Calculated properties

Crystal; Symmetry; Case; Method; Remark; Result; experiment
ZnBeSeTe; P3m1; -; PBE; -; calculated energy gap 1.31 eV; -
Sr3Zr2RuO9; P4/mmm; -; LDA; -; "D(E) averaged from about 0.4 eV below to about 0.4 eV above EF 0.309 states/eV per atom; largest single-site spin moment (m_max) 0.000 Bohr magnetons"; -
HfZr2O6; P-3m1; -; rSCAN; -; volume 10.8 Å3/atom; -
hexagonal tungsten trioxide; P6/mmm; -; PBEsol; -; incompressibility 186 GPa; WO3 (P21/c): bulk modulus 27 GPa
B4N3P; P-6m2; -; rev-vdW-DF2; -; volume 10.7 Å3/atom; -
EuSn3; Pm-3m; -; SevenNet-l3i5 (machine-learned potential); not the ground state; lowest zone-center optical phonon frequency (negative if imaginary) 34.28 cm^-1; -
NaH2AlCO5; Imma; -; LDA; -; heat of formation -2.17 eV/atom; formation enthalpy -1963 kJ/mol (powder, 298 K, HCl solution calorimetry)
indium (In); Im-3m; -; PBE; -; "D(E) averaged from about 0.2 eV below to about 0.2 eV above EF 0.502 states/eV per atom; avg. Fermi velocity vF 13.86 10⁵ m/s"; -
Ba4WMn3O12; Im-3m; -; PBE+U; -; net magnetic moment μ 0.55 μB per atom; -
SnGe4Si; P3m1; biaxially strained by -1.5% in the (11-20) plane; GFN1-xTB (tight binding); without LO-TO splitting; ω_max(Γ) 362 cm^-1; -
CaCuSnO4; I4mm; -; PBEsol; -; heat of formation -1.60 eV/atom; -
Ta3Ru3Ge2Si; P-6; -; PBE; -; volume 15.4 Å3/atom; -
Mo6SnS8; R-3; +0.8% uniaxial strain along [0001]; PBEsol; -; "unit-cell parameter a 9.032 angstrom; cell parameter along the c axis 11.42 angstrom; D_calc 5.870 g/cm^3; nearest-neighbor distance averaged over all atoms 2.420 angstrom; smallest first-neighbour distance of molybdenum 2.380 angstrom; distance from molybdenum to the furthest atom in its first coordination sphere 2.757 angstrom"; unstrained Mo6SnS8 (R-3): a = 9.181, c = 11.363 Å (diffraction)
θ-alumina; -; -; LAK; doubtful: it includes the strain energy of another functional's geometry; heat of formation -3.33 eV/atom; Al2O3 (phase not stated): formation enthalpy -1676 kJ/mol (298.15 K)
KLi2AuO2; I4mm; uniaxial ε_[110] = +1.5%, ε⊥ = 0; PBEsol+D3(BJ); -; calculated energy gap 2.58 eV; -
rubidium aluminate (RbAlO2); Fd-3m; biaxially strained by -1.5% in the (110) plane; PBE; -; average in-plane stress (tensile positive) -3.006 GPa; -
HfTiV2N4; P2/m; -; PBE; -; D(E) averaged from about 0.2 eV below to about 0.2 eV above EF 0.517 states/eV per atom; -
wurtzite boron phosphide; -; pressurized to 5 GPa; LDA; -; "lowest zone-center optical phonon frequency (negative if imaginary) 210.8 cm^-1; average electronic part of the relative permittivity 9.153"; BP (zinc-blende, F-43m) at ambient pressure: electronic permittivity 8.2
NbP; I41md; -; r2SCAN; -; volume 16.1 Å3/atom; -
bismuth telluride (Bi2Te3); R-3m; -; PBE+D3(BJ); -; "Hill shear modulus 23.60 GPa; Hill-averaged Young's modulus 58.75 GPa; elastic modulus C11 75.05 GPa; elastic modulus C12 18.29 GPa; elastic modulus C13 27.61 GPa"; shear modulus 18 GPa (polycrystal, 300 K, resonant ultrasound), Young's modulus 32 GPa, C11 68.47 GPa (single crystal, 300 K), C12 21.8 GPa (280 K, ultrasound), C13 27.04 GPa (single crystal, 300 K, sound velocity)
Pd2Au2In3Sn; Amm2; uniaxial strain ε = +1.2% along [001]; LDA; -; "unit-cell parameter a 4.219 angstrom; cell length b 6.824 angstrom; cell parameter along the c axis 21.05 angstrom; D_calc 11.73 g/cm^3; nearest-neighbor distance averaged over all atoms 2.760 angstrom; smallest first-neighbour distance of indium 2.744 angstrom"; -
InGa2Sb3; P3m1; -; PBEsol; -; lowest zone-center optical phonon frequency (negative if imaginary) 31.70 cm^-1; -
ordered Mg0.375Zn0.625O; Pm; -; LDA; -; volume 11.5 Å3/atom; -
TaCu5; P6322; -; PBE; -; heat of formation 0.16 eV/atom; -
Sn2GeC; P-4m2; pressurized to 6 GPa; PBE; -; volume change -7.034 %; -
InGa2AlP4; Cm; -; PBE; -; volume 22.2 Å3/atom; -
In2GaP3; Imm2; -; LDA; -; volume 23.1 Å3/atom; -
YLaAl2O6; P-3m1; -; PBE; -; ΘD (elastic) 487.9 K; -
K2PdBr4; P4/mmm; -; PBEsol; -; lowest zone-center optical phonon frequency (negative if imaginary) 47.34 cm^-1; -
In3GaS4; -; sheet; r2SCAN+D3(BJ); doubtful; CBM depth below vacuum 4.60 eV; -
InBN2; R32; -; rev-vdW-DF2; -; D(E) averaged from about 0.4 eV below to about 0.4 eV above EF 0.130 states/eV per atom; -
Sc2In2YAlN6; Cm; -; PET-OMat-S (machine-learned potential); -; volume 14.9 Å3/atom; -